Computed values

With MACE-MPA-0 (machine-learned potential), we obtain for Li2InBiCl6 (R-3, No. 148) a cell volume per atom of 29.9 Å3/atom.
With DFT-PBEsol, we obtain for MoCu2Co (Cmcm) a cell volume per atom of 12.0 Å3/atom.
With MACE-MPA-0 (machine-learned potential), we obtain for AgBi3O6 (P2/m, No. 10) a cell volume per atom of 16.0 Å3/atom.
With PET-OMat-S (machine-learned potential), we obtain for Ti4CoNi3Si4 (Pm, No. 6) a cell volume per atom of 13.1 Å3/atom.
Calculations on Gd2Rh3Al (R-3m, No. 166) (at 5 GPa) with DFT-HSE06 yield a cell volume per atom of 17.3 Å3/atom.
Calculations on CuFeBr2I2 (P1, No. 1) (+2% biaxial strain in the (001) plane) with DFT-HSE06 yield a cell volume per atom of 37.8 Å3/atom.
Calculations on TiNi2Al5 (P2/m, No. 10) with HSE12s yield a cell volume per atom of 14.0 Å3/atom.
Calculations on BaSrPt2Zn3 (Cm, No. 8) with DFT-PBEsol yield a cell volume per atom of 21.9 Å3/atom.
Calculations on CuMnO2 (P-1, No. 2) (+1% uniaxial strain along [100]) with DFT-r2SCAN yield a cell volume per atom of 11.5 Å3/atom. When unstrained CuMnO2 (C2/m) is measured, the volume is 11.38 Å³/atom (diffraction).
With PET-OMat-S (machine-learned potential), we obtain for ScPdSn (P-62m) (+1% uniaxial strain along [0001]) a cell volume per atom of 19.9 Å3/atom.
With PET-OMAD-S+D3(BJ) (machine-learned potential), we obtain for Li4Cl2IBr (I-4) a cell volume per atom of 22.5 Å3/atom.
With DFT-PBEsol, we obtain for Li2Al2GeO6 (C2/m, No. 12) a cell volume per atom of 9.1 Å3/atom.
With DFT-r2SCAN, we obtain for PdSi2 (I4/mmm, No. 139) a cell volume per atom of 15.0 Å3/atom.
With vdW-DF3-opt2, we obtain for ZrRhAl5 (P4/mmm, No. 123) (-0.8% biaxial strain in the (100) plane) a cell volume per atom of 16.8 Å3/atom.
With DFT-PBEsol, we obtain for CsRbIrCl4Br2 (I-4m2, No. 119) a cell volume per atom of 29.0 Å3/atom.
Calculations on InGaPSb (R3m, No. 160) (+3% uniaxial strain along [11-20]) with SevenNet-l3i5+D3(BJ) (machine-learned potential) yield a cell volume per atom of 27.3 Å3/atom.